Simulation summary

Task: estimate the mBEEF result for WC-type MoC.
Answer: calculated band gap 0.00 eV
Experiment gives MoC (phase not stated) a band gap of 0 eV (a metal, no gap).

Task: estimate the HSE06 hybrid DFT result for Y3GaO6 (Cmc2_1, No. 36) (+2% (001) biaxial strain).
Answer: calculated band gap 5.21 eV
Experiment gives unstrained Y3GaO6 (Cmc21) a band gap of 5.49 eV (powder, UV-visible absorption).

Task: estimate the LMBJ result for GaAlSe3 (Cmc2_1, No. 36) (-1.2% (010) biaxial strain).
Answer: calculated band gap 2.56 eV

Task: estimate the BLYP result for ordered GaP0.5As0.5 (Cm, No. 8) (+3% (010) biaxial strain).
Answer: calculated band gap 0.38 eV
In experiments on unstrained GaP0.5As0.5 (alloy, F-43m), the band gap is 2.05 eV.